Sc3OsC4 (Immm): theory against experiment

Volume: calculated: r²SCAN 11.53 Å³/atom; r2SCAN+rVV10 11.45 Å³/atom; GGA-PBE 11.62 Å³/atom; GGA-PBEsol 11.27 Å³/atom | lab: 11.51 Å³/atom (293 K, diffraction)